Hf1 Ir4 Sb4 Zr3 in P-42m / GGA-PBEsol / V/N 21 Å³ per atom
Fr2 I6 Pt1, film with its surfaces parallel to the (111) planes, roughly 13 angstroms thick, using the ordered phase's crystallographic axes, outermost francium atoms replaced by rubidium / mBEEF / VBM depth below vacuum 6.1 eV
C3 Ca3 Se1 in P-6m2, (11-20) surface plane, 6.1 Å thick film / HSE06 / VBM depth below vacuum 3.5 eV
Pd2AgCu3 in P4/mmm, (101) surface, 5.7 Å film / r²SCAN / E_vac − EF 4.5 eV
ordered In0.25Ga0.75N in R3m, Ge_In, 1-in-4 replacement / HSE06 (remark: doubtful: it includes the strain energy of another functional's geometry) / substitution energy E_sub 0.0 eV
Sr2SiS4 in Ama2 / r2SCAN+D3(BJ)-ATM / theoretical widest band gap in the vicinity of the Fermi level 3.797 eV / theoretical ε(lowest unoccupied) − ε(highest occupied) 3.797 eV; vs observed: Sr2SiS4 (monoclinic P21/m): band gap = 4.35 eV (powder, diffuse reflectance)
monoclinic ZnP2, Au_P (site 4 of 4), 1-in-16 replacement / DD-r2SCANH / theoretical widest band gap in the vicinity of the Fermi level 0.618 eV / theoretical ε(lowest unoccupied) − ε(highest occupied) 0.618 eV; vs observed: undoped ZnP2 (beta, monoclinic, P21/c): band gap = 1.6 eV (exciton optical spectroscopy)
Ag2 La1 Sn2 in I4/mmm, (100) surface plane, 6.8 Å thick film / r²SCAN (remark: doubtful) / DOS within ~0.2 eV of EF 0.482 states/eV per atom
C2 In2 Ta1 Ti3 in P3m1, (11-20) surface plane, 7.8 Å thick film / vdW-DF3-opt1 / DOS within ~0.2 eV of EF 0.733 states/eV per atom
As2 Ca1 in Pnma, Te_As (7-fold site), 1-in-16 replacement / LDA / theoretical ε(lowest unoccupied) − ε(highest occupied) 0.000 eV
MgYNi4 in F-43m / rVV10 / DOS within ~0.4 eV of EF 0.914 states/eV per atom
Ru4 Sn4 Sr3 in I-42m, V_Ru^{0}, 33-atom supercell, referenced to the pure elements / HSE06 (remark: doubtful: it includes the strain energy of another functional's geometry) / formation enthalpy 0.9 eV